{"compound": "C₄H₅N₃O₂", "space_group": "P1", "system": "-2% uniaxial strain parallel to [010]", "experimental value": "unstrained C4H5N3O2 (P1): volume = 9.69 Å³/atom (105 K, diffraction)", "method": "HSE06+D3", "mean atomic volume [Å3/atom]": 9.4}
{"compound": "CsRbBrI", "space_group": "P4/mmm", "system": "-3% uniaxial strain along [100], other dimensions held", "method": "GGA-PBEsol", "average nearest-neighbor distance ⟨dNN⟩ [Å]": 3.600, "minimum distance from Cs to its nearest neighbors [Å]": 3.600, "maximum first-shell Cs–neighbour separation r_max [Å]": 3.617}
{"compound": "L10 NiFe", "space_group": "P4/mmm", "experimental value": "a = 2.533, c = 3.582 Å (tetrataenite, tetraauricupride type, primitive tetragonal cell, Z=1); NiFe (tetrataenite, P4/mmm): density = 8.28 g/cm³", "method": "GGA-PBEsol", "volumetric mass density [g/cc]": 8.847, "average nearest-neighbor distance ⟨dNN⟩ [Å]": 2.466, "lattice parameter a [Å]": 2.466, "lattice constant c [Å]": 3.534, "min. NN distance for Ni [Å]": 2.466}
{"compound": "LaYScGaC", "space_group": "Pmmm", "system": "-1.6% biaxial strain in the (001) plane", "method": "PET-OMat-S (machine-learned potential)", "E(ε) − E(0) [meV per atom]": 5.646, "mean in-plane stress (negative in compression) [GPa]": -2.498}
{"compound": "famatinite-type Cu₃SbSe₄", "system": "under biaxial strain of -1.5% in the (110) plane", "method": "PET-OMAD-S (machine-learned potential)", "E(ε) − E(0) [meV per atom]": 2.768, "mean in-plane stress (negative in compression) [GPa]": -1.386}
{"compound": "Ti2MoRh", "space_group": "Fm-3m", "method": "HSE06", "calculated E_gap [eV]": 0.00}
{"compound": "Mg2In3GaO8", "space_group": "R-3m", "method": "SevenNet-0 (machine-learned potential)", "remark": "without LO-TO splitting", "highest-frequency Γ mode without LO–TO splitting [cm-1]": 586}
{"compound": "manganese disulfide", "space_group": "R-3m", "experimental value": "MnS2 (Pa-3): volume = 18.76 Å³/atom (diffraction)", "method": "rev-vdW-DF2", "mean atomic volume [Å3/atom]": 17.3}